DFT results

* Sc15In32SbO72 [#143]: r²SCAN volume 12.5 Å³/atom
* Ca3Nb2O8 [#166]: r²SCAN volume 15.0 Å³/atom
* delta-strontium metasilicate: r2SCAN+rVV10 volume 13.9 Å³/atom; vs measured: SrSiO3 (C2/c): volume 14.92 Å³/atom (293 K, diffraction)
* Hf7As4 [#12]: r²SCAN volume 19.1 Å³/atom
* AcAu4Zn6 [#187]: r²SCAN volume 18.4 Å³/atom
* Pt2AuIn4 [#166]: r²SCAN volume 21.7 Å³/atom
* Fe3ZnB2 [#12]: r²SCAN volume 9.6 Å³/atom
* PdCd8In15Ge8As32 [#82]: r2SCAN+rVV10 volume 26.3 Å³/atom
* CsCd4As3 [#123]: r2SCAN+rVV10 volume 27.3 Å³/atom; vs measured: volume 27.29 Å³/atom (200 K, diffraction)
* Ir16O45(ClO3) [#146], spin-unpolarized: r²SCAN volume 11.0 Å³/atom
* Tl2ZnGeTe4 [#121]: HSE volume 31.6 Å³/atom
* ordered Mg0.2Cd0.8O [#87]: r²SCAN volume 12.4 Å³/atom
* α-alumina: r2SCAN+rVV10 volume 8.5 Å³/atom; vs measured: volume 8.49 Å³/atom (diffraction)
* RbCu2I3 [Cmcm]: r2SCAN+rVV10 volume 33.4 Å³/atom
* Sc2GeS [#166]: r²SCAN volume 19.5 Å³/atom
* Sr23PbNb4O32 [#8]: r²SCAN volume 17.4 Å³/atom
* Li2Ga3SbO8 [#166]: r²SCAN volume 10.5 Å³/atom
* chromium monogermanide [#198]: r²SCAN volume 14.7 Å³/atom
* Zn2TiO4 [P4322]: r2SCANh volume 10.7 Å³/atom; vs measured: volume 10.81 Å³/atom (diffraction)
* karrooite (magnesium dititanate) [#63]: r²SCAN volume 11.3 Å³/atom; vs measured: volume 11.37 Å³/atom (diffraction)
* chalcopyrite CuBS2: HSE06+D3 volume 13.7 Å³/atom
* Ho5S7 [#12]: r²SCAN volume 22.4 Å³/atom
* MgIrSn [Pnma]: r²SCAN volume 20.7 Å³/atom
* Ba24Mn7NbO40 [#119]: r2SCAN+U volume 17.5 Å³/atom
* Ba7CaSn12O32 [#8]: r2SCANh volume 15.8 Å³/atom
* Bi3SiS6 [#36]: r2SCAN+rVV10 volume 24.7 Å³/atom
* AlSb [F-43m]: HSEsol volume 28.8 Å³/atom; vs measured: volume 28.86 Å³/atom (diffraction)
* CoTe7Se8O32 [P1]: r²SCAN volume 15.6 Å³/atom
* GaAlO3 [#155]: r²SCAN volume 9.1 Å³/atom
* Th2N2Te [#139]: r2SCAN+rVV10 volume 21.9 Å³/atom; vs measured: volume 21.81 Å³/atom (diffraction)
* Ba16Al31SbO64 [#1]: r²SCAN volume 14.9 Å³/atom
* La2Ni2Cd [#127]: r2SCAN+rVV10 volume 21.9 Å³/atom